| Compound | Symmetry | System | Method | Result | experiment |
|---|---|---|---|---|---|
| Sn2BiSb4 | R-3m | - | r²SCAN | volume 29.8 Å^3/atom | - |
| Cs₄NbInP₄ | #18 | temperature: 900, bands: hse06, carriers: holes, doping: 19 | perturbation theory (r²SCAN) | electronic dielectric constant supplied to AMSET 5.6 | - |
| scheelite-type RbTcO4 | I41/a | - | r²SCAN | E_form -1.85 eV atom⁻¹ | - |
| Ba₃AsN | #194 | temperature: 600, bands: hse06, doping: 19 | Boltzmann transport at a constant relaxation time (r²SCAN's bands fitted to HSE06's, with spin-orbit coupling) | thermoelectric power from the band structure alone for 10¹⁹ holes/cm³ at 600 K 283 μV/K; m*_cond (10¹⁹ holes/cm³, 600 K) 0.47 mₑ; N_v*K* (p-type, 10¹⁹ cm⁻³, 600 K) 0.9; p-type power factor maximised over carrier concentration at 600 K for a 10 fs scattering time 10.8 μW/(cm K²); (S²σ)_max for hole doping along the highest-PF axis (CRTA, τ = 10 fs, T = 600 K) 18.4 μW/(cm K²); ratio of the maximum p-type power factor along the best axis to the worst-axis power factor at the same carrier concentration and 600 K 2.8 | - |
| LaSb₃Te₆ | #160 | - | optB86b-vdW | E_form -0.44 eV atom⁻¹ | - |
| Li₂LaScCd₂Sb₄ | #164 | temperature: 300, bands: hse06, doping: 20 | Boltzmann transport at a constant relaxation time (r²SCAN's bands fitted to HSE06's, with spin-orbit coupling) | n-type Seebeck coefficient S (CRTA, n = 10²⁰ cm⁻³, T = 300 K) -175 μV/K; conductivity effective mass at an electron concentration of 10²⁰ cm⁻³ and 300 K 0.41 mₑ; Fermi surface complexity factor at 300 K for an electron concentration of 10²⁰ cm⁻³ 8.1; n-type PF_max (300 K, τ = 10 fs) 21.2 μW/(cm K²); (S²σ)_max for electron doping along the highest-PF axis (CRTA, τ = 10 fs, T = 300 K) 30.8 μW/(cm K²); peak σS² along the most favorable axis relative to σS² along the least favorable axis at equal n-type doping (300 K) 14.7 | - |
| NdCuSb2 | P4/nmm | (103) surface | r²SCAN | surface formation energy 0.79 J/m^2 | - |
| pyrochlore Gd₂Mn₂O₇ | - | - | r²SCAN | B_0 207 GPa | - |
| Ca₂(O₂)Cl₂ | #12 | element: O, hole: whole | r²SCAN, with a whole hole | O K-edge energy at the first inflection point (full core hole) 531.2 eV; full-core-hole first-peak position in O 1s XAS 531.5 eV; cross-section σ at the first oxygen K-edge NEXAFS peak with a full 1s hole 3.500 Mb; position of the oxygen K-edge absorption maximum in the full core-hole (FCH) approximation 531.5 eV | - |
| Bi₄Ti₃O₁₂ | #148 | - | r²SCAN+U | volume 12.1 Å^3/atom | Bi4Ti3O12 (Fmmm): volume 12.97 Å³/atom (diffraction) |
| cubic N₂O₄ | - | - | r²SCAN+rVV10 | volume 12.2 Å^3/atom | volume 12.94 Å³/atom (100 K, diffraction) |
| Al₅Rh(BO₃)₆ | #147 | temperature: 300 | HSE06 | HSE06 lattice thermal conductivity κ_lat in the c direction at 300 K from the phonon Boltzmann equation 22.05 W/(m·K) | - |